At the r²SCAN level, BaSrHfSnO6 in P4/nmm shows a calculated E_gap of 3.25 eV.

At the GGA-PBEsol level, ordered PbS0.4Se0.4Te0.2 in I4mm shows a volumetric mass density of 8.065 g/cc, an average nearest-neighbour interatomic distance of 2.921 Å, an a-axis lattice constant of 4.314 Å, a unit-cell edge length c of 30.67 Å and a mean radius of the first coordination shell around the lead site of 3.047 Å.

According to WC, TlI in Fm-3m (+1% biaxial strain in the (001) plane, other dimensions held) has a calculated E_gap of 2.17 eV. In the lab, unstrained TlI (Cmcm) shows a band gap of 2.87 eV (single crystal, 2 K, polarised reflectance).

At the GGA-PBE level, CoFe in R-3m shows an atomic volume of 11.5 A^3/atom. In experiments on CoFe (Pm-3m), the volume is 11.66 Å³/atom (diffraction).